{"formula": "B2 IrAl", "sg": "Pm-3m", "xc": "DFT (r2SCAN)", "lattice constant a [Å]": 2.994, "experiment": "a = 2.983 Å (powder)"}
{"formula": "TiN(001)/m-ZrO₂(010)/TiN(001) stack with 5.5 extra O atoms per nm²", "case": "O atom (bonded to 3 Zr at 2.08 to 2.16 Å; 4.2 Å into the monoclinic ZrO2(010) from the electrode's outer plane) in a stack", "xc": "LAK ΔSCF on r2SCAN geometries", "remark": "atoms' shifts narrowly missed their lab check; one small model of the interface; the shift's zero is unsure by a few tenths of an eV", "core-level O 1s binding-energy shift (relative to the mean line 3 to 5.5 Å from the metal in the monoclinic ZrO2(010)) [eV]": -0.31}
{"formula": "BI₃(a) → BI₂(a) + I(a) on the Mo(110) surface with a preadsorbed boron density of 23.2 atoms/nm²", "case": "in-plane cell area 1.12 nm²", "xc": "harmonic transition-state theory on r2SCAN+rVV10//rev-vdW-DF2", "remark": "the same calculation in rev-vdW-DF2 missed its lab check on clean surfaces' barriers", "log10 of the backward rate constant in s⁻¹ (300 °C, per site at unit coverages)": 5.6, "log10 of the reaction probability per collision from the gas (300 °C)": 0.0}
{"formula": "Si", "sg": "Fd-3m", "case": "ordered alloy with Ge on 1 of 2 Si sites, neutral SiGe cell of symmetry F-43m, in tension along [111], other stresses relaxed", "xc": "DFT (r2SCAN)", "distance between the Si-Ge neighbours that the load stretches most (at 0% tensile strain) [Å]": 2.402, "distance between the Si-Ge neighbours that the load stretches most (at 1% tensile strain) [Å]": 2.417, "distance between the Si-Ge neighbours that the load stretches most (at 2.5% tensile strain) [Å]": 2.441, "distance between the Si-Ge neighbours that the load stretches most (at 5% tensile strain) [Å]": 2.487, "distance between the Si-Ge neighbours that the load stretches most (at 7.5% tensile strain) [Å]": 2.537, "distance between the Si-Ge neighbours that the load stretches most (at 10% tensile strain) [Å]": 2.593}
{"formula": "reaction Ru(CH2CHCHCH2)(PhEt)* + O* → Ru(CH2CHCHCH2)* + cyclo[C(CH2CH3)(O)CHCHCHCHCH]* on Ru(0001)", "case": "PhEt: ethylbenzene", "xc": "r2SCAN+rVV10//rev-vdW-DF2", "remark": "this method puts whole depositions too far uphill", "reaction energy (each species adsorbed separately) [eV]": 0.37}
{"formula": "beta-Si₃N₄", "case": "Mg–H defect pair (Mg_Si–Hᵢ), charge 0, spin 1/2, about Cs symmetry, nucleus: N with 2 Si at 1.73 to 1.74 Å and 1 Mg at 1.94 Å, with the most spin", "xc": "hybrid DFT (HSE06)", "principal ¹⁴N hyperfine value (smallest in size) [MHz]": -12.1, "principal ¹⁴N hyperfine value (middle in size) [MHz]": -12.3, "principal ¹⁴N hyperfine value (largest in size) [MHz]": 93.3, "core-polarization part of the isotropic ¹⁴N hyperfine coupling [MHz]": -34.6}
{"formula": "MgO", "case": "interstitial N (Nᵢ), 1E20 defects/cc, defect charge -1, free-carrier scattering off", "xc": "r2SCAN + T-matrix and Boltzmann transport", "remark": "this method missed its lab check on dopants that give free carriers; the defect's scattering is probably a little low; rough, as an atom is too loosely held to be harmonic", "lattice thermal conductivity at 200 K [W/(m K)]": 46.5, "lattice thermal conductivity at 400 K [W/(m K)]": 27.9, "lattice thermal conductivity at 600 K [W/(m K)]": 19.2}
{"formula": "the gas-phase dissociative electron attachment e⁻ + HCN → CH⁻ + N", "case": "parent molecule: hydrogen cyanide", "xc": "CCSD(T)//ωB97X-D3(BJ)", "remark": "not checked against measurements", "thermochemical threshold energy at 0 K [eV]": 8.31}
{"formula": "an O dangling bond (backed by one Si) with added H near the interface of SiO2 on Si(111)", "case": "4.2 Å into the amorphous SiO2 from interface 1", "xc": "hybrid DFT (HSE06)", "remark": "one site in one model; shallow levels aren't counted; a lower structure may be missing", "stable charge across the gap of Si [e]": 0.00}
{"formula": "single O atom inserted into amorphous Ir₄₅Ta₅₅", "case": "most stable position in a single cell, tantalum neighbors at 2.05, 2.07, 2.08 and 2.10 Å", "xc": "DFT (r2SCAN)", "remark": "a learned potential made the glass", "Bader charge of O [e]": -1.33, "rough partial volume of O [Å³]": 9.8, "largest displacement of a host atom (one of Ta) [Å]": 0.40}
{"formula": "a-InGaZnO₄ (cooling rate 270 K/ps)", "case": "O atom (bonded to 1 In and 2 Ga; 3.78 Å from the defect) at an O vacancy (charge +2; the missing O was bonded to 1 Ga and 2 Zn; nearest metals Zn at 2.2 Å, Zn at 2.4 Å, Ga at 2.5 Å, Ga at 2.7 Å and Ga at 2.7 Å)", "xc": "HSE06 on r2SCAN geometries", "remark": "such values missed their lab check; a learned potential made the glass; includes a lasting rearrangement of the glass", "quadrupole coupling C_Q of ¹⁷O [MHz]": 4.83}
{"formula": "bare GaN(10-10)", "case": "etch step Br2(g) → Br (on 1 Ga) + Br (on 1 N) (Br2 breaking its Br-Br bond), 0.99 nm² cell", "xc": "RPBE//r2SCAN+rVV10", "remark": "not checked against measurements", "adsorption energy before reaction (negative if bound) [eV]": -0.67, "reaction energy (from the separated reactants to the product) [eV]": -1.11}
{"formula": "gas-phase dissociative electron attachment e⁻ + 1,3,5-C6H3F3 → C6H3F2⁻ (SMILES Fc1c[c]cc(F)c1) + F", "case": "parent molecule: 1,3,5-trifluorobenzene", "xc": "PBE0-D3(BJ)//ωB97X-D3(BJ)", "remark": "not checked against measurements", "thermochemical threshold energy at 0 K [eV]": 3.88}
{"formula": "the gas-phase dissociative electron attachment e⁻ + MoO2Cl(NEt2) → MoO2(NEt2) + Cl⁻", "xc": "ωB97M-V//ωB97X-D3(BJ)", "remark": "not checked against measurements", "thermochemical threshold energy at 0 K [eV]": 0.68}
{"formula": "the gas-phase dissociation AlFCl2 → AlFCl + Cl", "xc": "CCSD(T)//ωB97X-D3(BJ)", "remark": "not checked against measurements", "bond dissociation energy at 0 K [eV]": 4.98}
{"formula": "uncovered (111) face of CoSi₂ with a terminal silicon–cobalt–silicon trilayer", "case": "surface Si atom (bonded to 3 Co, and to N and Si of the adsorbate; 0.2 Å above the adsorbate-free surface's top heavy atom) beside reacted SiH3(NiPr2) (split into C6H16NSi (on Co and Si) and H (on Co and Si)), at a coverage of 0.91/nm²", "xc": "RPBE ΔSCF on r2SCAN+rVV10 geometries", "remark": "its lab check passed, but had no case like this; other products may be lower", "core-level Si 2p3/2 binding energy (from the Fermi level, calibrated to one measured line) [eV]": 99.46, "core-level Si 2p3/2 binding-energy shift (relative to the substrate's own line) [eV]": -0.03}
{"formula": "amorphous SiBCN containing 8 atomic percent hydrogen (modeled as Si₂₈B₂₄N₅₄C₈H₁₀)", "case": "reaction B-N + HF → B-F + H-N of one molecule with one B-N bond, at the transition state for one representative 1.43 Å B–N bond, attacked B coordinated by 3 N, leaving N by 3 B at 111° and 123° to that bond", "xc": "r2SCAN+rVV10", "remark": "the glass is a bond-switching model; the attacked bond doesn't fully break", "imaginary wavenumber with the rest of the glass held still [cm-1]": 866, "distance from the attacked B to the leaving N [Å]": 1.53, "distance from the attacked B to the molecule's F [Å]": 1.86, "distance from the molecule's F to the transferred H [Å]": 1.25, "distance from the leaving N to the transferred H [Å]": 1.23}
{"formula": "gas-phase dissociative ionization e⁻ + InCl3(py) → InCl3⁺ + pyridine + 2 e⁻", "case": "py: pyridine", "xc": "PBE0-D3(BJ)//ωB97X-D3(BJ)", "remark": "not checked against measurements", "thermochemical threshold energy at 0 K [eV]": 12.22}
{"formula": "TiN(111), with a full layer of O in the places of the next N", "case": "band of the symmetric Ti-O stretch of O bonded to three Ti (mixed with the motion of the slab's own bonds; the 3rd highest in wavenumber of 3 such; 2 modes per cell), in-plane cell area of 0.9 nm²", "xc": "r2SCAN+rVV10", "remark": "an idealized termination; less sure, as it couples to atoms that were held", "share of the named motion in the band [%]": 52}
{"formula": "In₂O₃ (amorphous)", "case": "O atom (neighbours In at 2.16 Å (which has 5 O), In at 2.19 Å (5 O), In at 2.24 Å (5 O); 2.52 Å from the defect) at an O vacancy holding one H (charge -1; as H on metal; the missing O was bonded to 3 In; nearest metals In at 1.4 Å, In at 1.9 Å, In at 2.3 Å, In at 3.1 Å and In at 3.8 Å)", "xc": "DFT (r2SCAN)", "remark": "such values missed their lab check; a learned potential made the glass; metals trap two of the electrons, and in HSE06 such forms are almost never as stable as charge +1", "quadrupole coupling C_Q of ¹⁷O [MHz]": 4.33, "field-gradient asymmetry η": 0.60}
{"formula": "reaction Rh(EtCp)(cod)* → Rh(cyclo[CCH2CH2CHCHCH2CH2CH])(EtCp)* + H* on Rh(211)", "case": "cod: 1,5-cyclooctadiene", "xc": "r2SCAN+rVV10//rev-vdW-DF2", "remark": "the same calculation in rev-vdW-DF2 missed its lab check; the slab's lower magnetic state isn't used", "activation barrier from the adsorbed reactant [eV]": 0.46, "energy of the transition state relative to the gas-phase reactant [eV]": -3.43}
{"formula": "an isolated pair of neutral Y and I atoms", "case": "lowest electronic state found", "xc": "scalar-relativistic r2SCAN", "highest occupied orbital energy (2.4 Å apart) [eV]": -3.87}
{"formula": "monoclinic HfO2", "sg": "P21/c", "case": "La on Hf's site next to interstitial H, charge -1, spin 1/2, about C1 symmetry, nucleus: O with 4 Hf at 2.12 to 2.22 Å, 2.15 Å from the atom with the most spin", "xc": "DD-PBE0 on HSE06 geometries", "remark": "this charge is never the stable one", "isotropic ¹⁷O hyperfine coupling a [MHz]": -2.20, "axial ¹⁷O hyperfine coupling b (A∥ = a + 2b) [MHz]": -3.32, "quadrupole coupling eQVzz/h of ¹⁷O [MHz]": -0.96, "net spin on the atom (in its Voronoi cell) [electrons]": 0.048}
{"formula": "cubic TaC", "sg": "Fm-3m", "case": "neutral Ta-site vacancy (V_Ta)", "xc": "DFT (r2SCAN)", "remark": "not checked against measurements", "formation energy (against bulk Ta) [eV]": 3.47}
{"formula": "short-circuited WN(0001)/HfO₂(001)/WN(0001) capacitor with a polar Pca2_1 film and N-terminated electrodes", "case": "8 cation monolayers, single-domain state, abrupt contacts to NiAs-type WN strained onto the film, P defined relative to centrosymmetric cubic fluorite", "xc": "PBEsol with a finer k-mesh on r2SCAN+rVV10 geometries", "remark": "the same calculation in r2SCAN+rVV10 missed its lab check; the electrode is strained by up to 6.7%; an electrode reconstructed; includes any change in the interface's bonding", "change in the electron barrier on polarization switching (pointing away from the electrode minus toward it) [eV]": -2.34}
{"formula": "alpha-Al2O3", "sg": "R-3c", "case": "interstitial Ir, net spin 1 μB at charge 0 and 0 μB at charge -1, in a metastable form at charge 0", "xc": "hybrid DFT (HSE06)", "remark": "one charge is never the lowest (negative U)", "transition level above valence band (0/-1) [eV]": 5.13, "transition level below conduction band (0/-1) [eV]": 2.99}
{"formula": "the reaction Ta(CH3)2* + H* → Ta(CH3)* + CH4* on Al-terminated Al3Ta(110)", "xc": "harmonic transition-state theory on optB88-vdW//rev-vdW-DF2", "remark": "the same calculation in rev-vdW-DF2 missed its lab check on barriers; a lower minimum lies just before the saddle", "log10 of the forward rate constant in s⁻¹ (200 °C, per site at unit coverages)": 3.4, "log10 of the forward rate constant in s⁻¹ (300 °C, per site at unit coverages)": 5.0, "log10 of the forward rate constant in s⁻¹ (400 °C, per site at unit coverages)": 6.1}
{"formula": "an isolated pair of neutral Ti and Xe atoms", "case": "lowest electronic state found, relative to the separate atoms", "xc": "scalar-relativistic LDA", "remark": "not checked against measurements", "interaction energy (1.2 Å apart) [eV]": 82.24, "interaction energy (1.3 Å apart) [eV]": 56.95, "interaction energy (1.4 Å apart) [eV]": 39.56, "interaction energy (1.5 Å apart) [eV]": 27.24, "interaction energy (1.6 Å apart) [eV]": 18.66, "interaction energy (1.8 Å apart) [eV]": 8.537}
{"formula": "C54 TiSi2", "sg": "Fddd", "case": "Pd on Ti's site next to a vacancy of Ti, in the lowest form on its migration path", "xc": "RPBE", "remark": "a rival form or path lies close; not checked against measurements", "relaxation volume [Å³]": -4.6}
{"formula": "amorphous multicomponent oxide with In, Ga and Zn cations in a mole ratio of 1:4:1", "case": "Ga atom (bonded to 4 O and 1 H; to 5 O without the defect; 1.90 Å from the defect) at an O vacancy holding one H (charge -1; as H on metal; the missing O was bonded to 3 Ga; nearest metals Ga at 1.8 Å, Ga at 2.0 Å, Ga at 2.3 Å, In at 2.8 Å and Ga at 2.9 Å)", "xc": "HSE06 on r2SCAN geometries", "remark": "such values missed their lab check; a learned potential made the glass; metals trap two of the electrons, and in HSE06 such forms are almost never as stable as charge +1; includes a lasting rearrangement of the glass", "quadrupole coupling C_Q of ⁷¹Ga [MHz]": -22.9}
{"formula": "amorphous multicomponent oxide with In, Ga and Zn cations in a mole ratio of 1:3:2", "case": "O atom (bonded to 1 In and 3 Zn; 3.30 Å from the defect) at an O vacancy (charge +2; the missing O was bonded to 1 In, 1 Ga and 1 Zn; nearest metals Zn at 2.4 Å, In at 2.9 Å, Ga at 3.2 Å, Ga at 3.3 Å and Ga at 3.4 Å)", "xc": "HSE06 on r2SCAN geometries", "remark": "such values missed their lab check; a learned potential made the glass", "quadrupole coupling C_Q of ¹⁷O [MHz]": -2.29}
{"formula": "amorphous multicomponent oxide with In, Ga and Zn cations in a mole ratio of 1:2:1", "case": "O atom (bonded to 2 In and 1 Zn; 2.78 Å from the defect) at an O vacancy holding two H (charge 0; as two H on metals; the missing O was bonded to 1 Ga and 3 Zn; nearest metals Zn at 1.7 Å, Zn at 1.9 Å, Zn at 1.9 Å, Ga at 2.4 Å and In at 3.5 Å)", "xc": "DFT (r2SCAN)", "remark": "not checked against measurements; a learned potential made the glass; includes a lasting rearrangement of the glass; with the core hole its sign may differ", "initial-state O 1s binding-energy shift (relative to its element's mean in the defect-free film) [eV]": -0.14, "initial-state O 1s binding-energy shift (relative to the same atom without the defect) [eV]": -0.10}